DFT results

With PBEsol, we obtain for Ga2AlN3 (Immm) (-3% uniaxial strain along [100]) a calculated smallest direct gap of 1.516 eV. In experiments on Ga2AlN3 (alloy, P63mc), the band gap is 4.09 eV (film, photoluminescence peak).
Calculations on Mg3SeTe2 (P-3m1) with PBEsol yield a mass density of 4.720 g/cm3, a mean nearest-neighbour (NN) spacing of 2.859 Å, an a of 4.072 Å, a lattice parameter c of 9.974 Å and a ⟨d$_{NN}$⟩ (Mg site, 6-fold coordination) of 2.880 Å.
With MACE-MPA-0+D3(BJ) (machine-learned potential), we obtain for CdCl2 (R-3m) (+3% shear strain between [0001] and [1-100]) a strain energy per atom of 0.296 meV atom⁻¹ and a τ of 0.128 GPa.
Calculations on TaNbC2 (C2/m) (C2/m order) with PBE yield a DOS near E$_F$ (about ±0.4 eV) of 0.333 states/eV per atom.
With PET-OMAD-S+D3(BJ) (machine-learned potential), we obtain for cubic KMgLaTeO$_6$ (F$\bar{4}$3m, no. 216) a mean atomic volume of 12 Å^3/atom.
With PBEsol, we obtain for tetragonal cadmium ferrite (I4$_1$/amd, no. 141) a lowest optical phonon frequency at Γ (imaginary shown as negative) of 96.22 1/cm.
With r2SCAN, we obtain for defect chalcopyrite zinc gallium selenide a mean atomic volume of 24 Å^3/atom.
With HSE06@PBE, we obtain for HgBr2 (P42/nmc) (-2% biaxial strain in the (001) plane) a calculated band gap E$_g$ of 2.4 eV. Experiment gives unstrained HgBr2 (Cmc21) a band gap of 3.3 eV.
With PBE, we obtain for tetragonal ordered W$_{0.5}$Mo$_{0.5}$O$_3$ (P4/mmm, no. 123) a DOS near E$_F$ (about ±0.2 eV) of 0.109 states/eV per atom.
With PBEsol, we obtain for trigonal HfZr$_2$O$_6$ (P$\bar{3}$m1, no. 164) a hole eff. mass (directional harmonic avg.) of 0.704 m₀.
With r2SCAN, we obtain for tetragonal Al$_3$Ge$_2$ (P4/mbm, no. 127) (remark: doubtful) a DOS near E$_F$ (about ±0.2 eV) of 0.394 states/eV per atom.
Calculations on Zn4SeTe3 (R3m) (+1.5% uniaxial strain along [0001]) with PBE yield a strain energy per atom of 1.400 meV atom⁻¹ and a uniaxial normal stress (compression negative) of 1.146 GPa.